Simulation summary

Q: What does PET-MAD-S 1.6+D3(BJ) (machine-learned potential) give for ZnO [F-43m, no. 216]?
A: The average volume per atom is 11.7 Å³/atom.
Experiment gives ZnO (P63mc) a volume of 11.90 Å³/atom (293 K, diffraction).

Q: What does PBE give for Cr4ZnSiC2 [P-6m2] (+1.6% biaxial strain in the (0001) plane)?
A: The average DOS within approximately ±0.2 eV of the Fermi level is 0.703 states/eV per atom, the ΔE vs. the undeformed cell is 5.674 meV per atom and the ⟨σ∥⟩ (tension positive) is 5.120 GPa.

Task: estimate the PBEsol result for RhAgCu4 [Cm, no. 8] (using the NiAgCu4 cell parameters).
Answer: average DOS within approximately ±0.2 eV of the Fermi level 0.459 states/eV per atom

Q: What does r2SCAN give for In2VCS [P-6m2, no. 187] (remark: doubtful: it includes the strain energy of another functional's geometry)?
A: The heat of formation is 0.09 eV per atom.

Task: estimate the r2SCAN result for YScGa2O6 [P-3m1] (+3% biaxial strain in the (10-10) plane, other dimensions held).
Answer: harmonic mean of the directional hole effective masses 1.245 m_e, ΔE vs. the undeformed cell 25.57 meV per atom and ⟨σ∥⟩ (tension positive) 11.30 GPa

Task: estimate the PET-MAD-S 1.6+D3(BJ) (machine-learned potential) result for Bi3Te2Se [P3m1, no. 156] (remark: without LO-TO splitting).
Answer: highest phonon wavenumber at q = 0 (without LO–TO splitting) 160 cm-1

Q: What does PBEsol give for GeSi3O8 [Immm, no. 71] (-1.5% isotropic strain within the (010) plane)?
A: The harmonic mean of the directional hole effective masses is 1.211 m_e, the ΔE vs. the undeformed cell is 9.012 meV per atom and the ⟨σ∥⟩ (tension positive) is -12.08 GPa.

Q: What does MACE-MPA-0 (machine-learned potential) give for Sc2InGaSe6 [P-6m2, no. 187]?
A: The bulk modulus K is 55 GPa.